Cd₃SSe₂ (101̄0) surface (P6₃mc), 11.0 Å thin film
functional: HSEsol
remark: doubtful: it includes the strain energy of another functional's geometry
surface energy per unit area: 0.3 J m⁻²

Gd₃FeAlS₇ (P6₃), neutral interstitial Fe (Feᵢ), 24-atom supercell
functional: r2SCAN
total spin magnetic moment of the cell: 52 μ_B
maximum local spin moment: 7.012 μ_B

rhombohedral KNbO3 (R3m), neutral O vacancy, 35-atom cell, from the pure elements
functional: revTPSS
remark: doubtful: it includes the strain energy of another functional's geometry
ΔEf: 4.7 eV

CaAgAuGeS₄ (C2)
functional: r2SCAN
crystallographic density Dx: 4.916 g/cm3
mean nearest-neighbour distance: 2.347 Å
mean Ag–neighbor distance (5 nearest neighbors): 2.747 Å
mean Au–neighbor distance (5 nearest neighbors): 2.793 Å

Co₅Pd₃ (112̄0) surface (R3m), 5.2 Å thin film
functional: r2SCAN
N(E) within ~0.2 eV of EF: 0.717 states/eV per atom
spin polarisation of the electronic states near the Fermi level: -54.05 %
maximum local spin moment: 2.243 μ_B

ZrIrAs (P31m), neutral vacant As site (VAs) (next to 3 Ir and 6 Zr), vs. pure elements, 27 atoms/cell
functional: r2SCAN
ΔEf: 2.4 eV

ordered In₀.₆Al₀.₄P (C2/m)
functional: LDA
N(E) within ~0.4 eV of EF: 0.443 states/eV per atom

VP₂S₆ (R3), nanosheet, 2L
functional: r2SCAN+rVV10
maximum local spin moment: 1.364 μ_B

B2 ScZn (Pm-3m), (110) surface, 9.3 Å film
functional: PBEsol
surface energy per unit area: 1.5 J m⁻²

NiPdAuZn₃ (I4/mmm)
functional: HSE06
N(E) within ~0.4 eV of EF: 0.255 states/eV per atom
VRH shear modulus G: 55.44 GPa
Hill Young's modulus EH: 146.9 GPa
Hill-averaged Poisson ratio: 0.325
longitudinal wave speed cL in a polycrystal: 4.397 km/s
isotropic aggregate VS: 2.238 km/s

ZrVO₄ (C2/m), neutral Ar at an interstitial site (Arᵢ), vs. pure elements, 36 atoms/cell
functional: PBEsol
ΔEf: 1.1 eV

RuNi₆Zn (P4/mmm), neutral H at an interstitial site (Hᵢ), vs. pure elements, 32 atoms/cell
functional: HSE06
remark: doubtful: it includes the strain energy of another functional's geometry
ΔEf: -0.3 eV

tin(II) bromide (SnBr₂) (Pnma)
functional: r2SCAN+rVV10
unit-cell parameter a: 8.574 Å
b-axis length: 4.186 Å
lattice parameter c: 10.44 Å
lab value: a = 8.394, b = 4.237, c = 10.525 Å (X-ray powder diffraction, on the paper's own axes)

barium hexafluorosilicate (BaSiF₆) (Fm3̄m), (1 1 0) facet, 6.0 Å thin film
functional: HSE06
mean nearest-neighbour distance: 1.781 Å
extent of the slab's atomic coordinates along the surface normal: 5.347 Å
minimum interatomic distance: 1.620 Å

magnesium metasilicate post-perovskite (Cmcm), Nb substituting for Si (NbSi), 1/12 substitution
functional: r2SCAN
remark: doubtful: two programs disagree under PBEsol
maximum local spin moment: 0.506 μ_B

Nb₅Cu₄Si₄ (I4/m)
functional: LDA
N(E) within ~0.4 eV of EF: 0.345 states/eV per atom